DFT results

triclinic ZrMo₂O₅ (P1̄, No. 2) | r²SCAN | net magnetic moment 0.00 μB per atom
orthorhombic ScAlSiO₅ (Pmma, No. 51) | r²SCAN | density 3.47 g/cm³ | energy above competing phases 177 meV/atom | cohesive energy 6.53 eV/atom
tetragonal KCrSb (P4/nmm, No. 129) | r2SCAN+rVV10 | largest atomic moment 3.80 μB | magnetisation 0.53 T | size of the spin polarisation at Fermi level 100 % | lead of parallel spins over the best other order 6 meV per magnetic atom
orthorhombic La₂Sc₃Ni₅ (Pmmn, No. 59) | r²SCAN | formation energy -0.33 eV per atom
tetragonal KScO₂ (I4̄2d, No. 122) | r²SCAN | shear modulus 19 GPa | Young's modulus 50 GPa
monoclinic SnVO₃F (P2₁, No. 4) | r2SCAN+rVV10 | formation energy -2.47 eV per atom
orthorhombic NaAgCuAuS₂ (Pbcm, No. 57) | r²SCAN | formation energy -0.48 eV per atom
ScW2 (Fd-3m) | r²SCAN | formation energy 0.09 eV per atom
monoclinic Sr₂Bi₃RuO₁₂ (C2/m, No. 12) | HSE | calculated band gap 2.17 eV
orthorhombic AuTaSe (Pnma, No. 62) | r2SCAN+rVV10 | formation energy -0.25 eV per atom
VSe (R-3m) | r2SCAN+rVV10 | density 5.88 g/cm³ | cohesive energy 4.84 eV/atom
rock-salt TiN (Fm-3m) | r²SCAN | shear modulus 202.3 GPa | Young's modulus 495 GPa [experiment: shear modulus 176.2 GPa, Young's modulus 450 GPa (298 K)]
orthorhombic Sc₃Si (Cmcm, No. 63) | r²SCAN | volume 21.9 Å³ per atom
monoclinic Nd₂Tb₄O₈(O₂) (C2/m, No. 12) | r²SCAN | formation energy -3.52 eV per atom
hexagonal CaMnGe (P6̄2m, No. 189) | r²SCAN (remark: the magnetic order is undecided) | largest atomic moment 4.20 μB | magnetisation 0.00 T | size of the spin polarisation at Fermi level 0.00 % | lead of parallel spins over the best other order -151.3 meV per magnetic atom [experiment: CaMnGe (P4/nmm): ordered moment 3.34 μB (powder, for Mn, neutron diffraction)]
tetragonal BaTiP₂ (P4/nmm, No. 129) | r²SCAN | formation energy -1.26 eV per atom
Sc6Os7Al8Si8 (Fm-3m), (110) surface | r²SCAN | surface energy 1.76 J/m²
tetragonal La₂Th₂Pu (I4/mmm, No. 139) | r2SCAN+rVV10 | shear modulus 27.7 GPa | Young's modulus 66 GPa
orthorhombic CaRu₂O₅ (Pbam, No. 55) | r²SCAN | largest atomic moment 1.00 μB | magnetisation 0.00 T | lead of parallel spins over the best other order -67 meV per magnetic atom
monoclinic MgHfVN₃ (C2/m, No. 12) | r²SCAN | formation energy -1.50 eV per atom
orthorhombic AgRuS₃ (Pnma, No. 62) | r2SCAN+rVV10 | formation energy -0.12 eV per atom
trigonal RuSi₂O₆ (P3̄1m, No. 162) | r²SCAN | formation energy -2.24 eV per atom
trigonal W₂O₅ (tungsten(V) oxide) (P3̄m1, No. 164) | r2SCAN+U | volume 20.7 Å³ per atom
monoclinic SbS₂ (P2₁, No. 4) | HSE | calculated least direct gap 1.81 eV
trigonal Ca₂Os₂O₇ (P3₁21, No. 152) | r²SCAN | density 7.06 g/cm³ | energy above competing phases 5 meV/atom | cohesive energy 5.68 eV/atom
rhombohedral V₂Mn₂C₃ (R3̄m, No. 166), double counting: fixed, bands: r2scan, kelvin: 600 | r2SCAN+DMFT at 600 K with a fixed double counting, paramagnetic | paramagnet's gap by DMFT 0.0 eV | paramagnet's largest lasting local moment along one axis by DMFT 1.07 μB | largest instantaneous local moment along one axis by DMFT 2.22 μB
trigonal Au₂RuMoO₆ (P3, No. 143) | r²SCAN | density 8.25 g/cm³ | energy above competing phases 67 meV/atom | cohesive energy 4.72 eV/atom | states at Fermi level 0.22 per eV per atom
rhombohedral Bi₂NiS₄ (R3̄m, No. 166) | r2SCAN+rVV10 | density 6.42 g/cm³ | cohesive energy 3.56 eV/atom
orthorhombic RuRe₂O₆ (Pbcn, No. 60), element: Ru | r²SCAN | mean screening shift of Ru 3d5/2 0.03 eV
Ag2InAlTe4 (I-4) | HSE | calculated least direct gap 1.52 eV
monoclinic BiSbPo₂Te (P2₁/m, No. 11) | r2SCAN+rVV10 | density 8.28 g/cm³ | energy above competing phases -13 meV/atom | cohesive energy 2.68 eV/atom | states at Fermi level 0.00 per eV per atom
Fe4CoAl4Si (Pm) | r²SCAN | volume 11.8 Å³ per atom